Mo₅SiB₂ (space group I4/mcm, tetragonal); DFT-PBE; formation energy -0.41 eV/atom
Mn₄LiP₃ (space group I-4m2, tetragonal); r2SCAN+rVV10; spin polarisation of the current along its most favourable direction 0.0 %; largest altermagnetic band splitting 0.00 eV; mean altermagnetic band splitting 0.000 eV; energy by which the lowest altermagnetic ordering is favored over its best non-AM competitor -15.4 meV per magnetic atom
Nb₂HfSi (space group I-4, tetragonal); DFT-r2SCAN; total magnetic moment per atom 0.00 μB/atom
CrPb₂O₅ (space group C2/m, monoclinic); DFT-PBE; volume 17.2 Å³ per atom; vs experiment: volume = 16.27 Å³/atom (293 K, diffraction)